Computed values

Hg7SeSTe5 (space group Cm); PBEsol (remark: doubtful: it includes the strain energy of another functional's geometry); energy of formation: -0.17 eV/atom
MnZnO2 (space group Cm); PBE (remark: doubtful: it includes the strain energy of another functional's geometry); energy of formation: -1.50 eV/atom
CoW7 (space group Im-3m, No. 229); PET-OMat-S (machine-learned potential); energy of formation: 0.12 eV/atom
CoAu2AgSn4 (space group P2/m); vdW-DF-C09 (remark: doubtful: it includes the strain energy of another functional's geometry); energy of formation: -0.02 eV/atom
Ni2W2CS (space group Pmn21, No. 31); r2SCAN (remark: doubtful: it includes the strain energy of another functional's geometry); energy of formation: 0.23 eV/atom
barium ferroniobate (space group P4/mmm, No. 123); PBE (remark: not the ground state); energy of formation: -2.71 eV/atom
W2CaSrS6 (space group P4/mmm, No. 123); SevenNet-l3i5 (machine-learned potential) (remark: doubtful: it relaxed to a cell whose proportions differ from the given one's by over 8%); energy of formation: -0.76 eV/atom
InPb2SbO6 (space group P4/mmm, No. 123); LDA; energy of formation: -1.54 eV/atom
PbRuBa2O6 (space group P4/mmm, No. 123); MACE-MPA-0 (machine-learned potential); energy of formation: -1.83 eV/atom
PdIn2Sn2 (space group I4mm); optB88-vdW (remark: doubtful: it includes the strain energy of another functional's geometry); energy of formation: -0.11 eV/atom
ZrNb4Se9Te (space group P3m1, No. 156); vdW-DF-cx (remark: doubtful: it includes the strain energy of another functional's geometry); energy of formation: -0.91 eV/atom
Zn4PbSe5 (space group R3m, No. 160); LAK (remark: doubtful: it includes the strain energy of another functional's geometry); energy of formation: -0.77 eV/atom
Ge2Bi2Te5 (space group R3m, No. 160); PET-OMAD-S (machine-learned potential) (remark: doubtful: it includes the strain energy of another functional's geometry); energy of formation: -0.14 eV/atom; vs observed: Ge2Bi2Te5 (P-3m1): formation enthalpy = -210 kJ/mol (powder, 298 K, EMF of concentration cells)
TiLi2Al (space group Fm-3m); PBEsol; energy of formation: 0.09 eV/atom
Hf2TaC3 (space group I4/mmm); PBE (remark: doubtful: it includes the strain energy of another functional's geometry); energy of formation: -0.89 eV/atom
SnGe (space group P2/c, No. 13); PET-OMAD-S (machine-learned potential); energy of formation: 0.10 eV/atom
CsRbH2 (space group R-3m); RPBE; energy of formation: -0.11 eV/atom
trichromium silicide (space group Pm-3n, No. 223); BLYP; energy of formation: -0.18 eV/atom; vs observed: formation enthalpy = -30 kcal/mol (298 K)
ZnIn2Te4 (space group I-4); SevenNet-l3i5+D3(BJ) (machine-learned potential); energy of formation: -0.33 eV/atom
PdPtGe2 (space group P4mm); r2SCAN (remark: doubtful: it includes the strain energy of another functional's geometry); energy of formation: -0.37 eV/atom
niobium(III) nitride (space group Fm-3m, No. 225); LDA; energy of formation: -1.37 eV/atom; vs observed: NbN (phase not stated): formation enthalpy = -237.7 kJ/mol, or -1.232 eV/atom (298 K)
CdBa2As2 (space group Cmc21, No. 36); MACE-MPA-0 (machine-learned potential); energy of formation: -0.93 eV/atom
ScAlN2 (space group Pna21); PBE; energy of formation: -1.47 eV/atom
Mg3HgS3Se (space group P3m1, No. 156); PET-OMat-S (machine-learned potential); energy of formation: -1.08 eV/atom
CuAuNa4P2 (space group C2/m, No. 12); SevenNet-0 (machine-learned potential); energy of formation: -0.46 eV/atom
SnCd3HgPd3 (space group Pm, No. 6); PBE; energy of formation: -0.25 eV/atom
BiSr2H (space group P4/mmm, No. 123); PBE; energy of formation: -0.71 eV/atom
Co3Pd2RuSi3 (space group Amm2, No. 38); WC (remark: doubtful: it includes the strain energy of another functional's geometry); energy of formation: -0.49 eV/atom
NiIrRuSi6 (space group P3m1, No. 156); MACE-MPA-0 (machine-learned potential); energy of formation: -0.39 eV/atom
Cd2SnF6 (space group Cmcm, No. 63); PET-MAD-S 1.6 (machine-learned potential); energy of formation: -2.44 eV/atom
Sn2LaBaO6 (space group R32, No. 155); SevenNet-l3i5 (machine-learned potential); energy of formation: -2.23 eV/atom
In12CuAg2Au (space group Pmm2, No. 25); r2SCAN; energy of formation: -0.03 eV/atom